Computed values

We ran GW (G0W0@PBE) on ordered ZnSn0.5Si0.5O3 [R3, rhombohedral] (same cell size and shape as Zn2SnGeO6) and found that its calculated minimum direct energy gap is 3.247 eV.
We ran PBEsol on Ta4Cu5 [I4/mmm, tetragonal] and found that its mean density of states in a window of roughly ±0.2 eV centred on E_F is 0.641 states/eV per atom.
We ran r2SCAN on Ti2Ni4CdGa [P4/mmm] (on the lattice of Ti2Ni4InGa) and found that its minimum optical phonon frequency ω_min at the Γ point (imaginary modes negative) is 80.10 cm⁻¹.
We ran TPSS on HgIn4P4Te [R3m, rhombohedral] (remark: doubtful: it includes the strain energy of another functional's geometry) and found that its E_f is -0.15 eV per atom.
We ran PBEsol on Co2Au3In2Bi [Pmm2, orthorhombic] (under 4 GPa pressure) and found that its lattice parameter a is 4.351 Å, its b is 6.320 Å, its c-axis lattice parameter is 5.178 Å, its mass density is 13.38 g/cm³, its avg. NN distance r_NN is 2.644 Å and its distance from gold to the closest atom in its first coordination shell is 2.707 Å.
When Cs2TiClBr5 [I4mm, tetragonal] is calculated with PET-OMat-S (machine-learned potential), the G_VRH is 4.19 GPa, the E_VRH is 10.64 GPa, the elastic modulus C11 is 13.69 GPa, the elastic modulus C12 is 3.40 GPa, the elastic modulus C13 is 5.55 GPa and the elastic modulus C33 is 12.48 GPa.
Measurements on unstrained AgAlS2 (P3m1) find a volume of 18.14 Å³/atom (diffraction). We ran WC on AgAlS2 [P3m1, trigonal] (-0.5% uniaxial strain parallel to [11-20]) and found that its volume is 18.2 Å^3/atom.
We ran r2SCAN+D3(BJ) on Au3Ag4Cu2Bi3 [P3m1] and found that its volume is 20.1 Å^3/atom.